Formula; Symmetry; Functional; Result; measured
LiH; F-43m; DFT-PBE; "shear modulus G 16.3 GPa; Young's modulus of elasticity 41 GPa"; LiH (Fm-3m): shear modulus = 35.6 GPa (powder, ultrasonic pulse-echo), Young's modulus = 78.1 GPa (polycrystal, 298 K, 6Li isotope, ultrasound)
tetragonal KNbO3; -; r²SCANh; V/N 13 Å3/atom; volume = 12.98 Å³/atom (diffraction)
Sr3In2As4; Pnnm; r²SCAN+rVV10; "volumetric mass density 5.13 g/cm3; E_hull (compound itself excluded from the hull) -15 meV atom⁻¹; crystal binding energy relative to isolated atoms 3.66 eV atom⁻¹"; -
D022-Mn3Ga; -; DFT (r2SCAN); "shear modulus G 71 GPa; Young's modulus of elasticity 172 GPa"; -